Task: estimate the PET-OMat-S (machine-learned potential) result for GeSi2C2Sn (space group P3m1) (remark: without LO-TO splitting).
Answer: top zone-centre optical mode 764 1/cm

Task: estimate the PBEsol0 result for CuPt-ordered GaP0.5As0.5.
Answer: theoretical E_gap 2.1 eV
In the lab, GaP0.5As0.5 (alloy, F-43m) shows a band gap of 2.05 eV.

Q: What does GGA-PBEsol give for Ge incorporated on the Si sublattice (Ge_{Si}) in HfCo2Si2 (space group #139) (substitution level 1/10)?
A: The D(E) averaged from about 0.4 eV below to about 0.4 eV above EF is 0.558 states/eV per atom.

Q: What does GGA-PBEsol give for a neutral Te vacancy defect (Vac_{Te}) in BiCuOTe (space group #129) (supercell size: 32 atoms, reference: pure elements)?
A: The formation energy E_f is 2.3 eV.

Task: estimate the LDA result for the (11-20) surface of CdZnS2 (space group R3m) (7.9 Å film).
Answer: IP 6.2 eV

Task: estimate the r²SCAN result for the (110) surface plane of stishovite (SiO2) (space group #136) (film thickness 14.8 Å).
Answer: average nearest-neighbor distance ⟨dNN⟩ 1.736 Å, film thickness (nucleus to nucleus) 14.22 Å and separation of the closest pair of atoms 1.665 Å

Q: What does PET-MAD-S 1.6 (machine-learned potential) give for Hf5C2N3 (space group #166)?
A: The bulk elastic modulus is 219 GPa.

Q: What does LAK give for a neutral Mo antisite on the Ta site (Mo_{Ta}) (site 1 of 2) in ordered TaW0.5Mo0.5P2 (space group #8) (supercell size: 24 atoms, reference: pure elements) (remark: doubtful: it includes the strain energy of another functional's geometry)?
A: The formation energy E_f is 0.6 eV.

Task: estimate the PET-OMat-S+D3(BJ) (machine-learned potential) result for a sheet of GaS (space group R-3m) (2 layers).
Answer: energy of cleavage 0.3 J/m²

Task: estimate the GGA-PBEsol result for the Ag2Pd (100) surface (space group #12) (film thickness 4.6 Å).
Answer: D(E) averaged from about 0.2 eV below to about 0.2 eV above EF 0.423 states/eV per atom

Task: estimate the GGA-PBE result for ScYLa2O6 (space group #146) (remark: doubtful).
Answer: hole effective mass (harmonic mean over directions) 2.109 mₑ

Task: estimate the GGA-PBEsol result for As incorporated on the Si sublattice (As_{Si}) (next to 2 Ge, 3 Si, 2 V and 3 W) in W2VGe3Si3 (space group #8) (substitution level 1/9).
Answer: D(E) averaged from about 0.4 eV below to about 0.4 eV above EF 0.287 states/eV per atom

Q: What does rev-vdW-DF2 give for an atomically thin sheet of Bi2Te2Se (space group #166) (1L nanosheet)?
A: The theoretical E_gap is 0.9 eV.
Experimentally, bulk Bi2Te2Se (kawazulite, rhombohedral tetradymite-type, R-3m) has a band gap of 0.3 eV (single crystal, 295 K, infrared reflectance with Kramers-Kronig analysis).

Task: estimate the GGA-PBEsol result for the V5S4 (110) surface (space group #87) (film thickness 12.5 Å).
Answer: surface energy γ 1.1 J/m²

Q: What does rev-vdW-DF2 give for a neutral H interstitial defect (H_{i}) in MoNbTe4 (space group #187) (24-site supercell)?
A: The D(E) averaged from about 0.4 eV below to about 0.4 eV above EF is 0.328 states/eV per atom.

Q: What does HSE06@PBE give for a neutral Al vacancy (site 2 of 2) in Al3BN4 (space group P-42m) (under +2.4% of biaxial strain in the (001) plane, 32-atom cell)?
A: The theoretical largest energy gap near the Fermi level is 2.284 eV, the theoretical HOMO-LUMO energy gap ΔEHL is 1.014 eV, the total spin moment ms of the cell is 3 μ_B and the maximum atom-resolved spin moment is 0.225 μ_B.

Task: estimate the revPBE result for ScYB4 (space group #71) (remark: doubtful: it includes the strain energy of another functional's geometry).
Answer: energy of mixing ΔE_mix (reference states: ScB2 and YB2, both in space group P6/mmm) 34.91 meV atom⁻¹

Task: estimate the GGA-PBEsol result for AlInNSb (space group #156).
Answer: lowest optical phonon frequency at Γ (imaginary shown as negative) 60.22 1/cm

Q: What does r²SCAN give for an atomically thin sheet of 3R-WS2 (1L nanosheet)?
A: The conduction band minimum below the vacuum level is 3.8 eV.

Q: What does r²SCAN give for a neutral Hf-on-Ta antisite (site 1 of 2) in HfTa2ZrSi4 (space group Pmm2) (32-atom cell)?
A: The mean radial displacement of the defect's first coordination shell (positive outward) is 0.041 Å and the maximum host-atom displacement is 0.117 Å.

Q: What does GGA-PBEsol give for the (001) surface of MnP-type NiSi (space group Pnma) (8.3 Å film)?
A: The average nearest-neighbor distance ⟨dNN⟩ is 2.254 Å, the film thickness (nucleus to nucleus) is 6.767 Å and the separation of the closest pair of atoms is 2.214 Å.

Task: estimate the GGA-PBEsol result for the AlCo2Ti (110) surface (space group #123) (film thickness 8.3 Å).
Answer: D(E) averaged from about 0.2 eV below to about 0.2 eV above EF 0.458 states/eV per atom

Task: estimate the rVV10 result for the NiRuSi2 (100) surface (space group #31) (film thickness 9.0 Å) (remark: doubtful: it includes the strain energy of another functional's geometry).
Answer: surface energy γ 2.2 J/m²

Task: estimate the r2SCAN+D3(BJ) result for As substituting for S (site 4 of 4) in WMo3S8 (space group Pmm2) (1 in 16).
Answer: substitution energy 2.0 eV